scandium orthoaluminate (ScAlO3) [R3c] was studied in LDA, where its mean atomic volume equals 9 Å³ per atom. As measured, ScAlO3 (Pnma) has a volume of 9.30 Å³/atom (293 K, diffraction).
Within r²SCAN, Th10Pt8Sn5 [Fmm2] is found to have a mean atomic volume of 25 Å³ per atom.
orthorhombic zinc germanium dinitride was studied in HSE06, where its mean atomic volume equals 11 Å³ per atom. In the lab, ZnGeN2 (Pna21) shows a volume of 11.40 Å³/atom (diffraction).
Within r²SCAN, K2Cu7ZnS6 [Cmm2] is found to have a mean atomic volume of 18 Å³ per atom.
NiCu2Be2 [P4/mbm] was studied in r²SCAN, where its mean atomic volume equals 10 Å³ per atom.
Ba4SnO6 [R-3c] was studied in r²SCAN, where its mean atomic volume equals 18 Å³ per atom.
Within HSE06, TiSi11N16 [Pm] is found to have a mean atomic volume of 11 Å³ per atom.
Within r²SCAN, CrSnSbO6 [P42nm] is found to have a mean atomic volume of 11 Å³ per atom.
Within r2SCAN+U, Co2Ge3SbO12 [P2_1] is found to have a mean atomic volume of 9 Å³ per atom.
Within r²SCAN, Ni26Pt6Ge30BSb [Pm] is found to have a mean atomic volume of 14 Å³ per atom.
Within r²SCAN, AcInO3 [R3c] is found to have a mean atomic volume of 15 Å³ per atom.
Within r2SCAN+rVV10, ScSiTeSe2 [P-1] is found to have a mean atomic volume of 27 Å³ per atom.
PrCoSi [P4/nmm] was studied in r²SCAN, where its mean atomic volume equals 20 Å³ per atom.
Within r²SCAN, SrCu2MnN2 [P4/nmm] is found to have a mean atomic volume of 14 Å³ per atom.
Sr7Ge2Te3 [C2/m] was studied in r2SCAN+rVV10, where its mean atomic volume equals 38 Å³ per atom.
Within HSEsol, Ag16Al8ReB7Se32 [P-4] is found to have a mean atomic volume of 22 Å³ per atom.
Within r²SCAN, Na3Sb2Te2O12F [Cm] is found to have a mean atomic volume of 13 Å³ per atom.
Within r2SCANh, In7Ga6SbP14 [R3] is found to have a mean atomic volume of 23 Å³ per atom.
NaGdSi2N4 [I-4] was studied in r²SCAN, where its mean atomic volume equals 12 Å³ per atom.
Within PBEsol, TaNiP [Pnma] is found to have a mean atomic volume of 13 Å³ per atom.
Within r²SCAN, Hf5C4Bi3 [C2/m] is found to have a mean atomic volume of 19 Å³ per atom.
TaNi4RhTe2 [I4/mmm] was studied in r²SCAN, where its mean atomic volume equals 18 Å³ per atom.
FeCoSi2 [P21] was studied in revTPSS, where its mean atomic volume equals 11 Å³ per atom.
Within r2SCAN+rVV10, Zn3Be6SeS8 [Imm2] is found to have a mean atomic volume of 16 Å³ per atom.
ordered Hg0.25Zn0.75O [Pmn2_1] was studied in r²SCAN, where its mean atomic volume equals 13 Å³ per atom.
Zn2Sc3In5Sn2O18 [P3] was studied in r²SCAN, where its mean atomic volume equals 12 Å³ per atom.
Within r²SCAN, Ca2Lu6Hf2Te15 [P-1] is found to have a mean atomic volume of 33 Å³ per atom.
Within r2SCAN+rVV10, KB2C4N [P-1] is found to have a mean atomic volume of 13 Å³ per atom.
Li3AlB6C6 [P-31m] was studied in r2SCAN+rVV10, where its mean atomic volume equals 8 Å³ per atom.
Within r2SCAN+rVV10, Si2OCl6 [C2/c] is found to have a mean atomic volume of 27 Å³ per atom.
Ti10Si3B17 [Cmcm] was studied in PBEsol, where its mean atomic volume equals 9 Å³ per atom.
Within r²SCAN, Na2Mo3Se4 [P-1] is found to have a mean atomic volume of 21 Å³ per atom.